HISS predicts that Ti4AuInC2 [P-6m2] has a volume per atom of 14.1 Å^3/atom. BEEF-vdW predicts that MgY2SiO6 [R-3] has a volume per atom of 10.6 Å^3/atom. MACE-MPA-0 (machine-learned potential) predicts that ordered InP0.75Sb0.25 [P3m1] has a volume per atom of 28.8 Å^3/atom. SOGGA gives ZrAu2Zn [Fm-3m] a volume per atom of 17.2 Å^3/atom. DFT-PBEsol predicts that Sm2CuAl [P4/mmm] has a volume per atom of 23.1 Å^3/atom. DFT-PBEsol predicts that PdCu3 [Cmcm] has a volume per atom of 12.3 Å^3/atom. Measurements on PdCu3 (P4/mmm) find a volume of 12.50 Å³/atom (diffraction). DFT-HSE06 gives BaInGa3 [I-4m2] (under biaxial strain of +3% in the (001) plane) a volume per atom of 25.5 Å^3/atom. optPBE-vdW predicts that VGa [P21/m] has a volume per atom of 14.2 Å^3/atom. DFT-r2SCAN predicts that RbLi2Bi [Pmmn] has a volume per atom of 31.3 Å^3/atom. optB88-vdW predicts that B8 baria has a volume per atom of 20.9 Å^3/atom. PET-MAD-S 1.6 (machine-learned potential) predicts that Cu2SnSTeSe [P21] has a volume per atom of 23.9 Å^3/atom. rev-vdW-DF2 predicts that ZrIrCoAl [F-43m] has a volume per atom of 15.0 Å^3/atom. optPBE-vdW gives V3Ge [P4/mmm] a volume per atom of 13.6 Å^3/atom. Measurements on V3Ge (Pm-3n) find a volume of 13.55 Å³/atom (diffraction). DFT-PBEsol gives CsLiCdSe2 [I-4m2] a volume per atom of 27.6 Å^3/atom. DFT-r2SCAN gives ordered AgInSe0.5S1.5 [Pm] a volume per atom of 25.8 Å^3/atom. DFT-HSE06 predicts that Ir5Pt3 [P4/mmm] (at p = 5 GPa) has a volume per atom of 14.2 Å^3/atom. GAM gives Hf3GeO8 [I-42m] a volume per atom of 11.1 Å^3/atom. DFT (LDA) predicts that α-dibismuth tritelluride (at p = 1.5 GPa) has a volume per atom of 31.8 Å^3/atom. When Bi2Te3 (R-3m) at ambient pressure is measured, the volume is 33.87 Å³/atom (diffraction). DFT-r2SCAN gives ordered Mg0.5Hg0.5PbP2 [I-4] a volume per atom of 26.7 Å^3/atom. DFT-r2SCAN gives Nb5Zn [Cmmm] a volume per atom of 17.4 Å^3/atom. DFT-HSE06 predicts that HfZr2Ag [Cmmm] has a volume per atom of 21.6 Å^3/atom. DFT-r2SCAN predicts that Ba3P2O2Se6 [P-3m1] (+0.75% biaxial strain in the (0001) plane) has a volume per atom of 28.5 Å^3/atom. HISS gives Lu3SeS2 [P-3m1] a volume per atom of 20.2 Å^3/atom. HISS gives Pb4SnSe2Te3 [R3m] a volume per atom of 31.9 Å^3/atom. DFT (LDA) gives Pb3CGe2 [I-4m2] a volume per atom of 26.0 Å^3/atom. DFT-HSE06 gives ordered Ba0.25Ca0.75Te [P4/mmm] (at p = 2 GPa) a volume per atom of 33.9 Å^3/atom. TM predicts that BaSr2ZnSi2O8 [P-3m1] has a volume per atom of 13.2 Å^3/atom. MACE-MPA-0+D3(BJ) (machine-learned potential) gives RbLi2YCl6 [R-3] (at p = 6 GPa) a volume per atom of 22.9 Å^3/atom. Stillinger-Weber (force field) gives ordered Zn0.4Cd0.6S0.2Se0.8 [Imm2] a volume per atom of 25.1 Å^3/atom. PET-OMat-S (machine-learned potential) predicts that ordered Cd0.25Hg0.25Zn0.5S [Amm2] has a volume per atom of 23.2 Å^3/atom. DFT-PBEsol gives L10 CoPt ([001] axis strained uniaxially by -1%) a volume per atom of 12.9 Å^3/atom. As measured, unstrained CoPt (P4/mmm) has a volume of 13.34 Å³/atom (diffraction). TM predicts that Rb2PdF2Br2 [Pmm2] has a volume per atom of 26.6 Å^3/atom.